Calculated properties

DFT-PBE gives Ga₂O₃ in R3m, rhombohedral (remark: without LO-TO splitting) a highest phonon wavenumber at q = 0 (without LO–TO splitting) of 661 cm^-1. Experimentally, Ga2O3 (monoclinic beta, C2/m) has a highest zone-centre phonon of 766.9 cm⁻¹ (single crystal, 293 K, polarized micro-Raman).